Crystal  Space group  Case  Functional  Remark  Result  experiment
β-Si3N4  P63/m  -  PBE  -  lowest optical phonon at the zone centre (negative if imaginary) 177.0 cm⁻¹  -
SrAl2HfO6  Imm2, no. 44  -  PBE+U  -  calculated smallest direct gap 4.032 eV  -
Mg3SeTe2  Imm2, no. 44  +3% [100] uniaxial strain, lateral dimensions fixed  PBEsol  without LO-TO splitting  highest zone-center phonon 270 cm-1  -
SrZn2Sb2  P-3m1, no. 164  +3% [11-20] uniaxial strain  PBEsol  -  volume 26.7 Å³/atom  unstrained SrZn2Sb2 (P-3m1): volume = 27.06 Å³/atom (diffraction)
WO3  Pm-3m, no. 221  biaxial ε∥ = +1.6%, (111) plane  PBEsol  -  lattice constant a 3.825 Å; density 6.886 g/cm³; mean distance to the nearest neighbour 1.912 Å; shortest distance from W to its first shell of neighbours 1.912 Å; longest distance from W to its first shell of neighbours 1.912 Å; strain normal to the (111) plane -1.900 %  unstrained WO3 (P21/c): density = 7.16 g/cm³ (crystalline, approximate); unstrained WO3 (Pm-3m): a = 3.772 Å (powder)
WVS2Se2  P3m1, no. 156  -  r2SCAN+rVV10  -  magnetic moment 0.16 μB/atom  -
Pb3ZnS3Se  Pm, no. 6  -  PBEsol+D3(BJ)  doubtful: it includes the strain energy of another functional's geometry  formation energy -0.41 eV/atom  -
ZnCl2  -  freestanding sheet  HSE06@PBE  -  electron affinity 2.77 eV  -
Eu2NiIn8  P4/mmm, no. 123  -  PBE+U  -  volume 25.2 Å³/atom  -
CrNbN2  P-6m2  -  MACE-MPA-0 (machine-learned potential)  not the ground state  bulk modulus 229 GPa  -
Al2O3  R3m, no. 160  biaxial ε∥ = -0.75%, (0001) plane  rigid-ion Morse (force field)  -  lowest optical phonon at the zone centre (negative if imaginary) 181.6 cm⁻¹  -
SnPtS2Se2  P3m1, no. 156  -  optB88-vdW  -  volume 23.3 Å³/atom  -
Pb2ZrTaO6  P4/mmm, no. 123  biaxial ε∥ = -0.75%, (001) plane  SevenNet-l3i5 (machine-learned potential)  -  volume 14.2 Å³/atom  -
Ti3PtSi4  Pm  +2% biaxial strain in the (001) plane, other dimensions held  PBEsol  -  calculated band gap 0.00 eV  -
W2Re2SSe7  Pm, no. 6  -  LDA  -  calculated band gap 0.00 eV  -
HfZrTi2O8  Cmm2  -1% uniaxial strain along [100]  PBEsol  -  hole mass (harmonic mean over directions) 2.316 m_e; energy relative to the unstrained cell 1.438 meV/atom; uniaxial stress, positive in tension -3.989 GPa  -
Sn2ZrS5Se  P3m1, no. 156  -  PBE+D3(BJ)  -  formation energy -0.90 eV/atom  -
CaPbZrTiO6  Pm, no. 6  -  PBEsol  -  shortest distance from Ti to its first shell of neighbours 1.760 Å; longest distance from Ti to its first shell of neighbours 2.001 Å  -
GeBi4Te7  P-3m1, no. 164  pressurized to 1 GPa  r2SCAN  -  calculated smallest direct gap 0.559 eV  GeBi4Te7 (P-3m1) at ambient pressure: band gap = 0.21 eV (powder, temperature dependence of resistivity in the intrinsic region)
Al3As2PO12  C2, no. 5  -0.8% [001] uniaxial strain  CHGNet 0.3.0 (machine-learned potential)  -  volume 14.7 Å³/atom  -
Ba5Fe2Cr3O14  Cm, no. 8  -  PBE+U  -  magnetic moment 0.25 μB/atom  -
Ti3O  P312, no. 149  -  PBEsol  -  density of states within about 0.4 eV of the Fermi level 0.631 states/eV per atom  -
NiHfO3  R3c  -  SevenNet-l3i5 (machine-learned potential)  without LO-TO splitting  highest zone-center phonon 703 cm-1  -
In2GaN3  P3m1  -1.5% biaxial strain in the (0001) plane  PET-OMat-S (machine-learned potential)  -  energy relative to the unstrained cell 5.420 meV/atom; mean in-plane stress, positive in tension -4.086 GPa  -